Simulation summary

Formula & Symmetry & Theory & Calculated smallest direct gap [eV] & observed \\
\hline
HfSi$_{5}$Ge$_{6}$ & Cm, no. 8 & PBE0@PBE & 1.604 & - \\
CdS & P6$_{3}$/mmc, no. 194 & HSE06@PBE & 1.653 & CdS (P63mc): band gap = 2.5 eV \\
ordered Ge$_{0.5}$Sn$_{0.5}$O$_{2}$ & Cmmm, no. 65 & PBE0 & 2.796 & - \\
WMoS$_{2}$Se$_{2}$ & P-6m2, no. 187 & PBE+D3(BJ) & 1.180 & WMoS2Se2 (alloy, P63/mmc): optical gap = 1.74 eV (nanostructure, UV-Vis absorbance) \\